Computed values

We ran HSE06 on Ti2TaMoC3 (P-1) (P-1 order with 60% unlike pairs) and found that its calculated band gap is 0.00 eV.

When Ti2V4Pd3 (Fmm2) (+3% shear strain between [010] and [001]) is calculated with HSE06, the density of states within about 0.2 eV of the Fermi energy is 0.701 states/eV per atom, the energy relative to the unstrained structure is 3.490 meV/atom and the shear stress component is 2.513 GPa.

When CaZn2O3 (P3m1) is calculated with PBEsol, the mean atomic volume is 13.5 Å³ per atom.

We ran PET-OMat-S (machine-learned potential) on ordered In0.6Al0.4P0.4Sb0.6 (R3m) (under uniaxial strain of -1.2% in the [1-100] direction) and found that its mean atomic volume is 29.6 Å³ per atom.

When BaVS3 (barium vanadium sulfide) (Pm-3m) is calculated with r²SCAN (remark: doubtful), the mean atomic volume is 21.4 Å³ per atom. In the lab, BaVS3 (P63/mmc) shows a volume of 22.06 Å³/atom (diffraction).

When Re3Si (Fm-3m) is calculated with revTPSS, the density of states within about 0.2 eV of the Fermi energy is 0.780 states/eV per atom and the mean Fermi velocity ⟨vF⟩ is 3.956 10⁵ m/s.

We ran LAK on InO6SbSc2 (R3) (remark: doubtful: it includes the strain energy of another functional's geometry) and found that its enthalpy of formation is -2.69 eV atom⁻¹.

We ran r²SCAN on CoNi3Si8 (Cmmm) ((010) biaxial strain, ε = +2.25%) and found that its length of lattice vector a is 7.728 Å, its lattice parameter b is 10.43 Å, its lattice parameter c is 3.867 Å, its theoretical density is 4.897 g/cm³, its mean nearest-neighbour distance is 2.314 Å and its minimum distance from Co to its nearest neighbors is 2.299 Å.

When Fe5Sn7 (I4mm) is calculated with MACE-MPA-0 (machine-learned potential), the bulk elastic modulus is 81 GPa.

When CuNiO2 (Pmmm) (+0.5% uniaxial strain along [010]) is calculated with r²SCAN, the maximum first-shell Ni–neighbour separation r_max is 1.887 Å and the strain averaged over the two transverse directions is -0.112 %.

We ran r²SCAN on BeCdSe3Zn (Imm2) (under uniaxial strain of -1.2% in the [010] direction) and found that its mean atomic volume is 22.5 Å³ per atom.

We ran TM on AuNiSi2Zr (I-4m2) and found that its density of states within about 0.2 eV of the Fermi energy is 0.354 states/eV per atom.